{"compound": "VNbTe₅", "space_group": "Amm2", "method": "PET-OMat-S (machine-learned potential)", "lowest Γ-point phonon frequency excluding acoustic modes (imaginary reported as negative) [cm-1]": 14.19}
{"compound": "Cs2MnF6", "space_group": "Fm-3m", "method": "PBE0", "largest on-site spin moment [μB]": 2.879}
{"compound": "K₂AuAlI₆", "space_group": "P4/mmm", "system": "at p = 4 GPa", "method": "PET-OMAD-S (machine-learned potential)", "V/N [Å^3/atom]": 33}
{"compound": "Ta₂O₅ (tantalum(V) oxide)", "space_group": "Pmm2", "system": "applied [001]–[100] shear of +2.25%", "method": "PET-OMat-S (machine-learned potential)", "elastic strain energy [meV/atom]": 1.406, "shear stress component [GPa]": 1.580}
{"compound": "Sc₂CS", "space_group": "P3m1", "system": "ε_biax = -0.75% in the (0001) plane", "method": "PBE", "out-of-plane strain normal to (0001) [%]": 0.790}
{"compound": "ordered Ga₀.₇₅Al₀.₂₅As", "space_group": "Amm2", "system": "-1.5% [001] uniaxial strain", "method": "PBE", "calculated bandgap [eV]": 0.4, "experiment": "Ga0.75Al0.25As (alloy, F-43m): band gap = 1.81 eV (film, 300 K, direct, reflectivity)"}
{"compound": "cubic strontium fluoride", "method": "PBEsol", "V/N [Å^3/atom]": 16, "experiment": "volume = 16.26 Å³/atom (diffraction)"}
{"compound": "monoclinic aluminium niobate", "space_group": "C2/m", "system": "ε_biax = -1.5% in the (001) plane", "method": "PBE", "calculated bandgap [eV]": 3.6}